Computed values

With r2SCAN, we obtain for monoclinic Sn3Si3N8 in C2 an average volume per atom of 12.1 Å³ per atom. Calculations on tetragonal TaSbSe5 in I4mm with PBEsol yield an average volume per atom of 44.6 Å³ per atom. With PBEsol, we obtain for tetragonal WGeSi in I4mm (-0.75% biaxial strain in the (001) plane) an average volume per atom of 14.0 Å³ per atom. With PBE, we obtain for monoclinic Li6Hf2Se7 in C2/c an average volume per atom of 21.6 Å³ per atom. Calculations on monoclinic MgCoO2 in Cm (-1% biaxial strain in the (100) plane) with rigid-ion Morse (force field) yield an average volume per atom of 11.9 Å³ per atom. Calculations on Zr3MoC4 in C2/m (+4.5% uniaxial strain along [001]) with PBE yield an average volume per atom of 12.6 Å³ per atom. With LDA, we obtain for monoclinic In4AlGaSe3S3 in Cm an average volume per atom of 23.0 Å³ per atom. Calculations on trigonal Hg2MgZnS4 in P3m1 (P3m1 order with 30% unlike pairs) with PET-MAD-S 1.6+D3(BJ) (machine-learned potential) yield an average volume per atom of 23.1 Å³ per atom. With PBE+U, we obtain for tetragonal Ba2ErNi3O8 in P4/mmm an average volume per atom of 12.7 Å³ per atom. With PBE+U+D3(BJ), we obtain for monoclinic Cu2CdSnO4 in C2/m (+0.75% biaxial strain in the (001) plane) an average volume per atom of 14.5 Å³ per atom. Calculations on orthorhombic VRuO4 in Cmmm (+1.2% uniaxial strain along [001]) with vdW-DF-cx yield an average volume per atom of 10.0 Å³ per atom. Measurements on Nb2O5 (C2/c) find a volume of 11.91 Å³/atom (diffraction). With SevenNet-0 (machine-learned potential), we obtain for monoclinic Nb2O5 in P2/m an average volume per atom of 14.4 Å³ per atom. With LAK, we obtain for trigonal Y2O2Se in P-3m1 an average volume per atom of 17.8 Å³ per atom. With LDA, we obtain for rhombohedral CaCr4S8 in R-3m (spins ferromagnetic) an average volume per atom of 19.0 Å³ per atom. With PET-OMat-S (machine-learned potential), we obtain for monoclinic Nb3W3C5 in Cm (+2.4% uniaxial strain along [100]) an average volume per atom of 12.0 Å³ per atom. With PBEsol, we obtain for trigonal CdHgS2 in P3m1 an average volume per atom of 25.2 Å³ per atom. With MACE-MPA-0 (machine-learned potential), we obtain for rhombohedral Co2PdNi2 in R-3m an average volume per atom of 12.0 Å³ per atom. With PBEsol, we obtain for SiGe in P63/mmc an average volume per atom of 17.8 Å³ per atom. Calculations on monoclinic Co3Pt2Ni3 in Pm with EAM (force field) yield an average volume per atom of 12.0 Å³ per atom. Calculations on hexagonal Pt4GeSi in P-6m2 (at 2.5 GPa) with PET-MAD-S 1.6 (machine-learned potential) yield an average volume per atom of 14.7 Å³ per atom. Calculations on rhombohedral CdZnSeTe in R3m with MACE-MPA-0 (machine-learned potential) yield an average volume per atom of 30.0 Å³ per atom. Experimentally, ScIn3 (Pm-3m) has a volume of 22.18 Å³/atom (diffraction). Calculations on AuCu3-type ScIn3 in Pm-3m with PW91 yield an average volume per atom of 23.4 Å³ per atom. Calculations on tetragonal TiTa2Nb2Ru5 in P4/mmm (at 2.5 GPa) with SevenNet-0 (machine-learned potential) yield an average volume per atom of 15.7 Å³ per atom. With SevenNet-0 (machine-learned potential), we obtain for trigonal GaTaCGe in P3m1 (remark: doubtful: it relaxed to a cell whose proportions differ from the given one's by over 8%) an average volume per atom of 17.0 Å³ per atom.